Calculated properties

Sc4Y (I4/mmm), neutral vacant yttrium site, Y-rich environment, 25 atoms per supercell | DFT (r2SCAN) | energy of formation: 1.60 eV
Zn3PtPd3Sc2 (Cm) | DFT (PBEsol) | computed E_gap: 0.00 eV
Ti3ZrHf8N4 (C2/m) | PET-MAD-S 1.6 (machine-learned potential) | transverse wave speed c_T in a polycrystalline solid: 2.600 km/s | Debye temperature from elastic constants: 338.7 K
ScHfGe4 (Amm2) | PET-OMat-S (machine-learned potential) | average volume per atom: 18.3 A^3/atom
Heusler AlAu2Sc(110) slab, t_film = 11.5 Å | r2SCAN+D3(BJ) | workfunction: 4.02 eV
CaHgSn (P63mc), (10-10) surface, 8.3 Å film | DFT (LDA) | D(E) averaged from about 0.2 eV below to about 0.2 eV above E_F: 0.605 states/eV per atom
PtIn2 (Fm-3m), Ta substituting for Pt, 1 in 8 | optB88-vdW | D(E) averaged from about 0.4 eV below to about 0.4 eV above E_F: 0.458 states/eV per atom
ordered CdSe0.5Te0.5 (P3m1), substitutional iodine impurity at the tellurium site, site fraction 1/9 | r2SCAN+rVV10 (remark: doubtful) | energy of substitution: 0.45 eV
MoP (I41md), (110) surface, 6.8 Å film | BEEF-vdW | computed E_gap: 0.00 eV [measured: bulk MoP (P-6m2): band gap = 0 eV (a metal, no gap)]
ordered In0.4Ga0.6P (C2), neutral vacant phosphorus site (site 1 of 3), relative to the pure elements, supercell of 30 atoms | MACE-MPA-0+D3(BJ) (machine-learned potential) | energy of formation: 1.97 eV
cubic Zr2C (Fd-3m), (001) surface, 9.3 Å film | vdW-DF3-opt1 | workfunction: 3.70 eV
SnZn2SiAs4(100) slab (I-42m), t_film = 14.2 Å | optPBE-vdW | conduction band minimum below the vacuum level: 4.92 eV
Sn3CuRh4La2 (P-4m2), neutral vacant rhodium site (site 1 of 3), relative to the pure elements, supercell of 30 atoms | hybrid DFT (HSE06) (remark: doubtful: it includes the strain energy of another functional's geometry) | energy of formation: 1.63 eV
TaTiMg(110) slab (P4/nmm), t_film = 4.6 Å | HSEsol | D(E) averaged from about 0.2 eV below to about 0.2 eV above E_F: 1.044 states/eV per atom
Cu2SrAsSb(100) slab (P4/nmm), t_film = 6.6 Å | SevenNet-0 (machine-learned potential) | specific surface energy: 0.47 J m-2
lutetium disilicate (Lu2Si2O7) (C2/m), substitutional rhodium impurity at the silicon site, x_Rh = 16.7% | vdW-DF2 | total magnetic moment per cell: 1 μB | maximum local spin moment: 0.549 μB
InSrGeH (P3m1) | DFT (r2SCAN) | bulk modulus: 45 GPa
PtGeTe (P213), (001) surface, 9.4 Å film | DFT (r2SCAN) | specific surface energy: 0.82 J m-2
TiSn2TaSe8 (C2/m) | optB88-vdW | D(E) averaged from about 0.4 eV below to about 0.4 eV above E_F: 0.344 states/eV per atom
ordered HgSe0.2Te0.8 (I-4) | hybrid DFT (HSE06) | computed E_gap: 0.00 eV
Bi2ZrHf3As2(11-20) slab (P3m1), t_film = 3.9 Å | WC | workfunction: 4.38 eV
RhW3B3 (Cmcm), neutral vacant boron site (next to 2 B), 42-site supercell | hybrid DFT (HSE06) | D(E) averaged from about 0.4 eV below to about 0.4 eV above E_F: 0.352 states/eV per atom
SrLi2GeS4(100) slab (I-42m), t_film = 6.5 Å | DFT (PBEsol) | specific surface energy: 0.45 J m-2
AuMgBa2 (R3m), substitutional lead impurity at the magnesium site, site fraction 1/7 | hybrid DFT (HSE06) | D(E) averaged from about 0.4 eV below to about 0.4 eV above E_F: 0.775 states/eV per atom